Simulation summary

WNbC2 [Pmm2, No. 25], in the WVC2 lattice
functional: PBEsol
electron-phonon coupling constant λ: 0.511
electrons' mean free path at 300 K: 5.986 nm

B2 IrAl [Pm-3m], -1.5% biaxial strain in the (001) plane, other dimensions held
functional: r2SCAN
remark: doubtful
electron-phonon coupling constant λ: 0.102

tetragonal ZrH2, uniaxially strained by -3.6% along [100]
functional: PBEsol
remark: doubtful
electron-phonon coupling constant λ: 0.306
electrons' mean free path at 300 K: 9.146 nm

B2 ZnY
functional: PBEsol
electron-phonon coupling constant λ: 0.781
electrons' mean free path at 300 K: 1.958 nm

hcp Y [P63/mmc, No. 194], under biaxial strain of +1.5% in the (11-20) plane
functional: r2SCAN
electron-phonon coupling constant λ: 0.722
electrons' mean free path at 300 K: 1.865 nm
experimental value: unstrained Y (α, P63/mmc): electron–phonon coupling constant 0.3

fcc Au, under biaxial strain of -1.5% in the (110) plane
functional: r2SCAN
electron-phonon coupling constant λ: 0.208
electrons' mean free path at 300 K: 30.96 nm
experimental value: unstrained Au (Fm-3m): electron–phonon coupling constant 0.13 (femtosecond pump-probe reflectivity)

B2 RhY [Pm-3m]
functional: PBEsol
remark: doubtful
electron-phonon coupling constant λ: 0.116

CsCl-type LiAg [Pm-3m, No. 221]
functional: PBEsol
electron-phonon coupling constant λ: 0.396
electrons' mean free path at 300 K: 14.29 nm

Cr3Si-type Nb3Sb, pressurized to 9 GPa
functional: PBEsol
electron-phonon coupling constant λ: 0.287
electrons' mean free path at 300 K: 7.119 nm
experimental value: Nb3Sb (Pm-3n) at ambient pressure: electron–phonon coupling constant 0.3 (polycrystal, by McMillan's formula, McMillan equation)

C54 TiSi2 [Fddd, No. 70], uniaxially strained by -0.75% along [010]
functional: PBEsol
electron-phonon coupling constant λ: 0.267
electrons' mean free path at 300 K: 12.61 nm

fcc Ca, under biaxial strain of -3% in the (001) plane
functional: r2SCAN
remark: doubtful
electron-phonon coupling constant λ: 0.135

TaCo2Al [P4/mmm, No. 123]
functional: PBEsol
remark: doubtful
electron-phonon coupling constant λ: 0.522